Within AM05, Ti2BiNaO6 (space group C2/c) is found to have a calculated smallest direct gap of 3.240 eV. In the lab, Bi0.5Na0.5TiO3 (rhombohedral perovskite, R3c) shows a band gap of 3.07 eV (powder, UV-vis absorption). Ga3Co4Fe (space group P4/mmm) was studied in DFT (r2SCAN), where its net moment equals 0.71 μB per atom. Within PET-MAD-S 1.6 (machine-learned potential), Al2CuAgS4 (space group I-42m) (at 10 GPa) is found to have a volume of 17.8 Å³ per atom. Within DFT (LDA), Pt2Pd3Co4 (space group C2/m) is found to have a net moment of 0.99 μB per atom. Within PET-OMat-S+D3(BJ) (machine-learned potential), In3GaSe4 (space group P3m1) is found to have a volume of 28.1 Å³ per atom. Within r²SCAN+D3(BJ), V2S5 (space group P21/m) (-0.5% uniaxial strain along [010]) is found to have a longest distance from V to its first shell of neighbours of 2.623 Å. NiPd4Co3 (space group Pmm2) (+0.5% uniaxial strain along [010]) was studied in hybrid DFT (HSE06), where its net moment equals 1.08 μB per atom. InB3N3P (space group Amm2) (at 6 GPa) was studied in WC, where its density of states within about 0.2 eV of the Fermi level equals 0.321 states/eV per atom. Within DFT-PBEsol, Pb4CdSe5 (space group Immm) is found to have an energy of formation of -0.51 eV per atom. NiCdC6N6 (space group Fm-3m) was studied in MACE-MPA-0 (machine-learned potential), where its volume equals 21.8 Å³ per atom. Within hybrid DFT (HSE06), NiFr2F6 (space group Fm-3m) (-0.75% biaxial strain in the (001) plane) (remark: doubtful) is found to have a mean electron mass of 4.97 electron masses. Within DFT-PBEsol, Zn2IrMgO6 (space group R3) is found to have an energy of formation of -1.39 eV per atom.